rhombohedral Br2 Cs3 [#166]; vdW-DF3-opt2; formation energy from the elements -1.44 eV per atom
Si8P5S2 [C2/m]; r2SCAN meta-GGA; formation energy from the elements -0.22 eV per atom
tetragonal Al1 Cs1 H4 [#141]; r2SCAN meta-GGA; formation energy from the elements -0.30 eV per atom; vs expt.: Al1 Cs1 H4 (phase not stated): formation enthalpy = -165 kJ/mol, or -0.285 eV/atom (298 K)
cubic Cu1 Ga1 Pt2 [#225]; DFT (PBE); formation energy from the elements -0.42 eV per atom
Ba3Rh7B6 [F222]; r2SCAN meta-GGA; formation energy from the elements -0.52 eV per atom
tetragonal Al8 Cu4 H1 Sc1 [#139], non-spin-polarized; r2SCAN meta-GGA; formation energy from the elements -0.23 eV per atom
cubic Be2 Zn1 [#227]; DFT (PBE); formation energy from the elements 0.06 eV per atom
tetragonal YOCl; r2SCAN meta-GGA; formation energy from the elements -3.42 eV per atom; vs expt.: formation enthalpy = -1005 kJ/mol, or -3.472 eV/atom (powder, 298 K, solution calorimetry in 4 N HCl)
rhombohedral B2 Ca1 O6 Ti1 [#148]; r2SCAN meta-GGA; formation energy from the elements -3.04 eV per atom
monoclinic Cl3 Tl1 [#12]; r²SCAN+rVV10; formation energy from the elements -0.94 eV per atom; vs expt.: formation enthalpy = -315.1 kJ/mol (298.15 K)
ramsdellite TiO$_2$ [#62]; r2SCAN meta-GGA; formation energy from the elements -3.27 eV per atom; vs expt.: TiO2 (phase not stated): formation enthalpy = -944.7 kJ/mol (298 K)
tetragonal Ca1 Pb2 [#141]; r2SCAN meta-GGA; formation energy from the elements -0.46 eV per atom
tetragonal Pd2 Sr1 Y1 [#123]; DFT-LDA; formation energy from the elements -0.75 eV per atom
cubic Bi1 Li2 Pt1 [#216]; r²SCAN+rVV10; formation energy from the elements -0.54 eV per atom
monoclinic Cs5 Gd1 O4 [#4]; r2SCAN meta-GGA; formation energy from the elements -1.79 eV per atom
trigonal Mo6 Pt1 Se16 W2 [#156]; r²SCAN+rVV10; formation energy from the elements -0.62 eV per atom
La2(CN2)NCl [Cmmm]; r2SCAN meta-GGA; formation energy from the elements -1.60 eV per atom
Rh8PtAu [P4/mmm]; r2SCAN meta-GGA; formation energy from the elements 0.04 eV per atom
monoclinic Au1 Mg1 Pt2 [#10]; r2SCAN meta-GGA; formation energy from the elements -0.47 eV per atom
monoclinic H1 Li5 O3 [#4]; r2SCAN meta-GGA; formation energy from the elements -1.83 eV per atom
tetragonal I1 O4 Tl1 [#88]; r²SCAN+rVV10; formation energy from the elements -0.40 eV per atom
defect chalcopyrite HgAl$_2$Te$_4$; vdW-DF3-opt2; formation energy from the elements -0.35 eV per atom
cubic Al1 Pt3 [#225]; r2SCAN meta-GGA; formation energy from the elements -0.49 eV per atom; vs expt.: Al1 Pt3 (P4/mbm): formation enthalpy = -280 kJ/mol (quoted from the de Boer 1988 and Pretorius 1991 compilations)
tetragonal Ba1 Os1 P2 Re1 [#129]; DFT (PBE); formation energy from the elements -0.61 eV per atom